{"formula": "CrSe2", "sg": "P-3m1", "xc": "LDA", "net magnetization [μB/atom]": 0.7}
{"formula": "As4 Ba1 Ca1 Mg4", "sg": "P2/m, monoclinic", "xc": "PET-OMat-S (machine-learned potential)", "formation energy [eV atom⁻¹]": -0.9}
{"formula": "ordered Cd₀.₅Zn₀.₅O", "sg": "R3m, rhombohedral", "case": "+1% biaxial strain in the (0001) plane", "xc": "GGA-PBEsol", "remark": "without LO-TO splitting", "highest phonon wavenumber at q = 0 (without LO–TO splitting) [1/cm]": 550}
{"formula": "Ge2Bi2Te5", "sg": "Cm", "xc": "GGA-PBE", "remark": "doubtful: it includes the strain energy of another functional's geometry", "formation energy [eV atom⁻¹]": -0.1, "observed": "Ge2Bi2Te5 (P-3m1): formation enthalpy = -210 kJ/mol, or -0.2418 eV/atom (powder, 298 K, EMF of concentration cells)"}
{"formula": "Sn2ZrS6", "case": "sheet", "xc": "GGA-PBEsol", "ionization energy [eV]": 6.8}
{"formula": "Al1 O6 Sc3", "sg": "Cm, monoclinic", "xc": "GGA-PBE", "volume [Å^3/atom]": 12}
{"formula": "Bi1 Ca4 In1", "sg": "P4mm, tetragonal", "xc": "WC", "near-Fermi-level density of states (DOS, window half-width ≈ 0.2 eV) [states/eV per atom]": 0.739}
{"formula": "ordered MoS₀.₅Se₁.₅", "case": "2D slab, +1.6% uniaxial strain along a shortest lattice vector", "xc": "GGA-PBEsol", "a [angstrom]": 3.288, "unit-cell parameter b [angstrom]": 5.580, "average nearest-neighbor distance ⟨dNN⟩ [angstrom]": 2.452, "thickness between the outermost atoms [angstrom]": 3.367, "d_min(Mo–first shell) [angstrom]": 2.384, "d_max from Mo to its first coordination shell [angstrom]": 2.527}
{"formula": "Hf3 Si5 Ti2 Zr2", "sg": "C2, monoclinic", "xc": "RPBE", "calculated bandgap [eV]": 0.0}
{"formula": "NbTiN2", "sg": "P4/mmm", "xc": "GGA-PBEsol", "a [angstrom]": 3.038, "c-axis length [angstrom]": 4.304, "ρ [g/cm3]": 7.054, "average nearest-neighbor distance ⟨dNN⟩ [angstrom]": 2.148, "d_min(N–first shell) [angstrom]": 2.148, "d_max from N to its first coordination shell [angstrom]": 2.152}
{"formula": "ordered TiSi₀.₅Ge₀.₅", "sg": "Pmma, orthorhombic", "case": "+2% biaxial strain in the (010) plane", "xc": "SCAN", "volume [Å^3/atom]": 17}
{"formula": "Fe1 Mn1 Ni3 Pt3", "sg": "P-4m2, tetragonal", "xc": "PET-OMat-S (machine-learned potential)", "remark": "without LO-TO splitting", "highest phonon wavenumber at q = 0 (without LO–TO splitting) [1/cm]": 246}